Calculated properties

BiSi15 [P1] (dopants on mutually distant sites) was studied in WC (remark: doubtful: it includes the strain energy of another functional's geometry), where its pairwise interaction energy ΔE_int (positive = repulsive) equals 0.096 eV.
In experiments on PbS0.5Se0.5 (alloy, Fm-3m), the band gap is 0.33 eV (300 K). Within HSE06@PBE, Pb2SSe [R-3m] is found to have a calculated bandgap energy of 0.57 eV.
ordered CoSi0.25Ge0.75 [R3] was studied in PBE, where its mean atomic volume equals 12.1 A^3/atom.
In experiments on bulk As2Se3 (amorphous), the optical gap is 1.76 eV (300 K, liquid quenched). Within HSE06, a free-standing 2D crystal of As2Se3 [C2/m] (1L) is found to have a calculated bandgap energy of 1.30 eV.
Within LDA, CoFeReTi [P4mm] is found to have a mean atomic volume of 12.2 A^3/atom.
Within r²SCAN, a substitutional In impurity at the Cd site (site 2 of 3) in Cd3HgS6Zn2 [Cm] (1/9 substitution) is found to have a cell length a of 15.01 Å, a cell parameter along the b axis of 4.030 Å, a unit-cell parameter c of 9.766 Å, an average of the 4 shortest interatomic distances from the doping site of 2.491 Å and a ΔV_atom/V_atom of 0.998 %.
Within PBE, As11Ga15GeSb3 [Cm] is found to have a calculated occupied-unoccupied gap of 0.000 eV.
A neutral vacancy on the Sc sublattice (site 2 of 3) in InN6Sc5 [P2/m] (supercell size: 24 atoms) was studied in PBEsol, where its mean radial displacement of the defect's first coordination shell (positive outward) equals 0.135 Å and its maximum host-atom displacement equals 0.138 Å.
Within rigid-ion Morse (force field), ordered Sn0.5Si0.25Ge0.25O2 [Pm] is found to have a highest zone-center phonon frequency of the computed cell of 928.4 cm^-1 and a ΔH_mix relative to SnSiO4 (Pmn21) and SnGeO4 (Pmn21) of 3.173 meV per atom.
an O5TaV(010) slab [P21/m] (3.7 Å thin film) was studied in r²SCAN, where its ionization potential equals 7.20 eV.
Within PBEsol, a neutral vacancy on the Hf sublattice (site 3 of 3) in ordered Hf1.5Ti0.5CN [R3m] (32-atom cell, μi = μi(pure element)) is found to have a formation energy E_f of 5.76 eV.
Within PBEsol, MnFeCo2P2 [Pmn21] is found to have a D(E) averaged from about 0.4 eV below to about 0.4 eV above EF of 0.632 states/eV per atom, a spin polarization ratio near the Fermi energy of -38.52 %, a largest atomic spin magnetic moment of 2.570 μ_B and a ΔH_mix relative to MnCoP (Pnma) and FeCoP (Pnma) of 3.022 meV per atom.
Within MACE-MPA-0+D3(BJ) (machine-learned potential), an Al3Ga2N6Sc(010) slab [C2/m] (8.9 Å thin film) is found to have a surface formation energy of 2.73 J/m2.
Within AM05, a (111) surface slab of Co (roughly 8 Å in thickness, outermost Co sites occupied by Fe) is found to have a D(E) averaged from about 0.2 eV below to about 0.2 eV above EF of 1.281 states/eV per atom, a spin polarization ratio near the Fermi energy of -50.71 % and a largest atomic spin magnetic moment of 2.397 μ_B.
A neutral vacancy on the O sublattice (site 3 of 4) in monoclinic LaO4Ta (supercell size: 24 atoms) was studied in HSE06@PBE, where its calculated largest energy gap near the Fermi level equals 3.404 eV and its calculated occupied-unoccupied gap equals 1.289 eV.
As measured, PtSi (Pnma) has a = 5.61, b = 3.6, c = 5.95 Å (powder, X-ray diffraction, on the paper's own axes). Within r²SCAN, orthorhombic PtSi [Pnma] is found to have a cell length a of 5.617 Å, a cell parameter along the b axis of 3.613 Å and a unit-cell parameter c of 5.943 Å.
A neutral In antisite on the Al site in ordered In0.5Al0.5N [P3m1] (supercell size: 36 atoms) was studied in r²SCAN, where its mean radial displacement of the defect's first coordination shell (positive outward) equals 0.210 Å and its maximum host-atom displacement equals 0.212 Å.
The (010) surface of InAl4As4Sb [Imm2] (4.1 Å film) was studied in PBE, where its calculated bandgap energy equals 1.50 eV.
As measured, SiO2 (amorphous) has a mean surface energy of 0.259 J/m² (296 K, heat of solution). Within PBE, the (001) surface of stishovite (SiO2) [P42/mnm] (16.2 Å film) is found to have a surface formation energy of 2.55 J/m2.
Within PET-MAD-S 1.6 (machine-learned potential), an Al2CaGe2(11-20) slab [P-3m1] (6.3 Å thin film) is found to have a surface formation energy of 1.02 J/m2.
A (11-20) surface slab of GeTe (roughly 13 Å in thickness, outermost Ge sites occupied by Sn) was studied in PBE, where its mean distance to the closest neighbouring atom equals 2.876 Å, its height difference Δz between the highest and lowest atoms equals 10.93 Å and its distance from a substituted site to the nearest host atom in the film equals 2.953 Å.
A sheet of NbSeTe [P63mc] (1 layer) was studied in PBE+rVV10L, where its D(E) averaged from about 0.2 eV below to about 0.2 eV above EF equals 1.036 states/eV per atom.
a SiTi(010) slab [Cmmm] (6.2 Å thin film) was studied in PBEsol, where its surface formation energy equals 1.35 J/m2.
Within PBEsol, the neutral Li interstitial in Ga2MgO4 [R3m] (28-atom cell, μi = μi(pure element)) is found to have a formation energy E_f of 1.20 eV.